Calculations on AgSbS (space group Pnma) with HSE06 yield a calculated electronic band gap of 0.76 eV. Calculations on SnHf2Sc (space group P4/mmm) with r²SCAN yield a calculated electronic band gap of 0.00 eV. With HSE06, we obtain for GaInAu2O4 (space group P-3m1) a calculated electronic band gap of 0.89 eV. With DD-r2SCANH with spin-orbit coupling, we obtain for Zr2SeS5 (space group Pm) a calculated electronic band gap of 1.92 eV. With HSE06+D3, we obtain for CdSe (space group P6222) a calculated electronic band gap of 0.93 eV. In experiments on CdSe (hexagonal, P63mc), the band gap is 1.74 eV. Calculations on xenotime-type GdAsO4 with HSE06 yield a calculated electronic band gap of 6.12 eV. With HSE06+D3, we obtain for Ga3SiCN3 (space group Pm) a calculated electronic band gap of 4.03 eV. Calculations on MgBa2O3 (space group C2/c) with HSE06 yield a calculated electronic band gap of 5.08 eV. Calculations on SnBi2Te4 (space group R-3m) with HSE06+D3 yield a calculated electronic band gap of 0.62 eV. With QSGW, we obtain for orthorhombic RuTe2 a calculated electronic band gap of 0.87 eV. Experiment gives RuTe2 (Pa-3) a band gap of 0.39 eV (single crystal, optical absorption). With r²SCAN, we obtain for AgLa3GeS7 (space group P6_3) a calculated electronic band gap of 2.29 eV. In experiments on it, the band gap is 2.5 eV (hexagonal). Calculations on rutile GeO2 with G0W0 with spin-orbit coupling yield a calculated electronic band gap of 4.40 eV. As measured, GeO2 (P42/mnm) has an optical gap of 5.35 eV (rutile, direct-allowed transition). With evGW0, we obtain for Sr2CdAs2 (space group Cmc21) a calculated electronic band gap of 1.42 eV. Calculations on In2NiTb (space group Cmcm) with r2SCAN+rVV10 (remark: 4f levels left out) yield a calculated electronic band gap of 0.00 eV. Calculations on Sn2Sr3O7 (space group Cmcm) with r²SCAN yield a calculated electronic band gap of 3.14 eV. With PBEsol, we obtain for Zr4Co4Ge7 (space group I4/mmm) a calculated electronic band gap of 0.00 eV.